Calculated properties

Within rSCAN, In₂AlAs₂Sb (P3m1, No. 156) (under 3 GPa) (remark: doubtful: the gap is so narrow that the bands may be crossed or inverted) is found to have a calculated smallest valence-to-conduction band gap at the same k-point of 0.074 eV.

FeCo₂Mn (Pmmm, No. 47) was studied in PET-OMat-S (machine-learned potential), where its bulk elastic modulus equals 110 GPa.

Within r2SCAN, ordered Hf₀.₅Zr₀.₂₅Ti₀.₂₅Se₂ (I4̄, No. 82) is found to have a hole conductivity effective mass (directional harmonic mean) of 0.398 m0.

Within PET-OMat-S (machine-learned potential), La₄PdNiO₈ (C2/m, No. 12) (remark: not the ground state) is found to have a minimum optical phonon frequency ω_min at the Γ point (imaginary modes negative) of -226.3 cm-1.

MgReN₂ (P6₃/mmc, No. 194) was studied in PET-MAD-S 1.6 (machine-learned potential) (remark: without LO-TO splitting), where its highest-frequency Γ mode without LO–TO splitting equals 679 cm-1.

Within r2SCAN, Zr3Si3N8 (C2) is found to have a calculated smallest valence-to-conduction band gap at the same k-point of 1.955 eV.

Within PBEsol, BaAg2O2 (I41/amd) is found to have a mean atomic volume of 18.2 Å3/atom.

Within LDA, ordered MgS₀.₈Se₀.₂ (I4̄m2, No. 119) is found to have a mean atomic volume of 23.1 Å3/atom.

Within MACE-MPA-0 (machine-learned potential), a sheet of BiSbSeTe2 (+1.6% uniaxial strain in its plane, at right angles to a shortest lattice vector) is found to have an energy difference ΔE with respect to the unstrained lattice of 1.197 meV/atom and a uniaxial stress as force per unit width (positive for tension) of 0.747 N/m.

Within PBE, L10 iron platinum (P4/mmm, No. 123) is found to have a magnetic moment of 1.60 μB/atom. Experimentally, it has a net moment of 1.7 μB/atom.

ordered GaTe₀.₅Se₀.₅ (P6̄m2, No. 187) (+0.8% uniaxial deformation along [11̄00]) was studied in PBEsol+D3(BJ), where its calculated band gap Eg equals 0.16 eV. In experiments on GaTe0.5Se0.5 (alloy, monoclinic, C2/m), the band gap is 1.8 eV (nanostructure, photoluminescence).

Within HSE06@PBE, K₅AgSe₃ (P6̄2m, No. 189) (-1.5% isotropic strain within the (0001) plane) is found to have a calculated smallest valence-to-conduction band gap at the same k-point of 2.022 eV.

Within PBE, In5Bi3 (I4/mcm) (+1.5% uniaxial strain along [110]) is found to have a calculated band gap Eg of 0.00 eV. In the lab, unstrained In5Bi3 (tetragonal, I4/mcm) shows a band gap of 0 eV (a metal, no gap).

titanium diselenide (TiSe₂) (P4₂/nmc, No. 137) (under 8 GPa) was studied in GFN1-xTB (tight binding) (remark: doubtful), where its density of states N(E) averaged over approximately EF ± 0.2 eV equals 1.931 states/eV per atom.

bismuth oxyselenide (Bi₂O₂Se) (I4/mmm, No. 139) was studied in LDA, where its bulk elastic modulus equals 94 GPa.

Within PBEsol, monoclinic cobalt monogermanide (-2.4% isotropic strain within the (001) plane) is found to have a largest Ge–ligand distance in the first coordination shell of 2.483 angstrom and a strain along the (001) plane normal of 1.756 %.

Ga2Al2P3As (Pm) (+3.6% biaxial strain in the (100) plane, other dimensions held) was studied in GFN1-xTB (tight binding), where its energy difference ΔE with respect to the unstrained lattice equals 26.65 meV/atom and its mean in-plane normal stress in the tension-positive convention equals 4.949 GPa.

Within r2SCAN, a sheet of GeBr2 (remark: without LO-TO splitting) is found to have a highest-frequency Γ mode without LO–TO splitting of 214 cm-1.

GaAlNP (P3m1) was studied in LDA, where its minimum optical phonon frequency ω_min at the Γ point (imaginary modes negative) equals 117.2 cm-1.

mercurous bromide (HgBr) (I4/mmm, No. 139) (shear strain of +1.12% between the [110] and [001] directions) was studied in rev-vdW-DF2, where its calculated smallest valence-to-conduction band gap at the same k-point equals 2.289 eV.

Within LDA, SnTiN₂ (R3̄m, No. 166) (under 5 GPa) is found to have a density of states N(E) averaged over approximately EF ± 0.2 eV of 0.175 states/eV per atom and a mean Fermi velocity ⟨vF⟩ of 2.720 10⁵ m/s.

Within PBE, Cu2CdZnO4 (P4/mmm) is found to have a formation energy per atom of -0.68 eV per atom.

cobalt aluminide (CoAl) (Pmm2, No. 25) (initial symmetry Pmm2) was studied in LDA, where its magnetic moment equals 0.33 μB/atom.

CuCo₂AlO₄ (C2/m, No. 12) (+2% isotropic strain within the (001) plane) was studied in PBE, where its mean atomic volume equals 10.5 Å3/atom.

Al3P2As (P3m1) was studied in PBE+D3, where its minimum optical phonon frequency ω_min at the Γ point (imaginary modes negative) equals 78.54 cm-1.

Within PET-OMat-S+D3(BJ) (machine-learned potential), Sc₂AlN₃ (I4/mmm, No. 139) (remark: without LO-TO splitting) is found to have a highest-frequency Γ mode without LO–TO splitting of 731 cm-1.

TlAl₇ (R3̄m, No. 166) was studied in PET-MAD-S 1.6 (machine-learned potential), where its mean atomic volume equals 18.0 Å3/atom.

Pb₂GaSbO₆ (P4/mmm, No. 123) was studied in PBE, where its calculated smallest valence-to-conduction band gap at the same k-point equals 0.578 eV.

Within PBEsol, ordered Ta₀.₆Nb₀.₄C (Cm, No. 8) is found to have an a of 12.59 angstrom, a lattice constant b of 3.026 angstrom, a lattice parameter c of 5.965 angstrom, a ρ_calc of 11.55 g/cc, an average nearest-neighbor distance ⟨dNN⟩ of 2.252 angstrom and a cell angle beta (conventional cell) of 94.04 °.

TaSe2 (P63/mmc) (at 4 GPa) was studied in PBE+D3(BJ), where its c-axis resistivity scaling figure of merit (ρ0λ) equals 29.64 10⁻¹⁶ Ω m².

Within HSE06, a two-dimensional structure of ordered Hf₀.₅Zr₀.₅S₂ (in-plane εxx = εyy = +1.5%) is found to have an ionization potential of 7.05 eV.

Within HSE06+D4, K₃Au₃Bi₂ (P6̄m2, No. 187) is found to have a calculated band gap Eg of 0.00 eV.